Nb2F5 (Im-3m): theory against experiment

Lattice constant a
- calculated, DFT-r2SCAN: 8.197 Å
- expt.: 8.19 Å (X-ray diffraction)

Volume
- calculated, DFT-r2SCAN: 13.14 Å³/atom
- calculated, r2SCAN+rVV10: 12.91 Å³/atom
- expt.: 13.08 Å³/atom (diffraction)

Density
- calculated, r2SCAN+rVV10: 5.16 g/cm³
- calculated, DFT-r2SCAN: 5.07 g/cm³
- expt.: 4.91 g/cm³ (cubic)